DFT results

trigonal SrMg₂N₂ [#164], -0.8% biaxial strain in the (0001) plane / DFT (PBE) (remark: doubtful: the cell isn't fully relaxed) / calculated minimum direct band gap 1.510 eV
zincblende CdTe [#216], +2.4% biaxial strain in the (001) plane / DFT (PBEsol) / calculated minimum direct band gap 0.483 eV [expt.: unstrained CdTe (cubic, F-43m): band gap 1.44 eV (direct)]
w-AlN, at 4 GPa / hybrid DFT (HSE06) / calculated minimum direct band gap 5.739 eV [expt.: AlN (P63mc) at ambient pressure: band gap 6.19 eV (7 K)]
MgHg2S3 [I-4m2] / DFT (PBEsol) / calculated minimum direct band gap 0.474 eV
trigonal CaMg₂Sb₂ [#164], -1.5% biaxial strain in the (0001) plane / GW (G0W0@PBEsol) / calculated minimum direct band gap 2.346 eV
CsCl-type RbI [Pm-3m] / DFT (r2SCAN) / calculated minimum direct band gap 4.378 eV [expt.: RbI (rocksalt, Fm-3m): band gap 6.1 eV]
zincblende ZnS, +2.25% shear strain between [001] and [110] / DFT (r2SCAN) / calculated minimum direct band gap 2.679 eV [expt.: unstrained ZnS (β, F-43m): band gap 3.66 eV]
InAlN2 [Pmc21], on the lattice of GaAlN2 / HSE06@PBE / calculated minimum direct band gap 3.384 eV [expt.: Al0.5In0.5N (alloy, wurtzite, P63mc): optical gap 2.56 eV (film, sputtered on sapphire, degenerate n-type 10^20-10^21 cm-3, Burstein-Moss shifted)]
NaCl-type CaS, +1.6% biaxial strain in the (111) plane / GLLB-SC / calculated minimum direct band gap 5.284 eV [expt.: unstrained CaS (Fm-3m): smallest direct gap 5.34 eV]
rocksalt MgS [#225], +1% biaxial strain in the (001) plane / HSE06@PBE / calculated minimum direct band gap 4.816 eV
perovskite KMgF3 [Pm-3m] / GW (G0W0@PBE) / calculated minimum direct band gap 11.69 eV
hexagonal LaScO₃ [#187] / GW (G0W0@PBE) / calculated minimum direct band gap 3.439 eV [expt.: LaScO3 (Pnma): band gap 6.0 eV (onset of optical conductivity)]
tetragonal Ga₂AlN₃ [#119] / DFT (r2SCAN) / calculated minimum direct band gap 2.902 eV [expt.: Ga2AlN3 (alloy, P63mc): band gap 4.09 eV (film, photoluminescence peak)]
rhombohedral KNbO3 [R3m], -2.25% biaxial strain in the (0001) plane / GW (G0W0@PBE) / calculated minimum direct band gap 4.021 eV
rocksalt TlCl [#225] / DFT (r2SCAN) / calculated minimum direct band gap 2.715 eV [expt.: TlCl (Pm-3m): smallest direct gap 3.42 eV]
tetragonal Li₂CN₂ [#139], +3.6% shear strain between [100] and [001] / GW (G0W0@PBE) (remark: doubtful: the step to a band edge, which was taken from another method's bands, may not hold here) / calculated minimum direct band gap 5.923 eV